Calculated properties

Q: What does MACE-MPA-0+D3(BJ) (machine-learned potential) give for chalcopyrite AgAlS2 (I-42d) (at 2 GPa)?
A: The volume per atom is 20.3 Å3/atom.
In experiments on AgAlS2 (I-42d) at ambient pressure, the volume is 20.80 Å³/atom (diffraction).

Q: What does DFT (r2SCAN) give for Cu5Zn4Sn (P4/mmm)?
A: The unit cell dimension a is 3.012 Å, the lattice parameter c is 14.97 Å, the theoretical density is 8.535 g/cm3 and the average nearest-neighbor distance is 2.569 Å.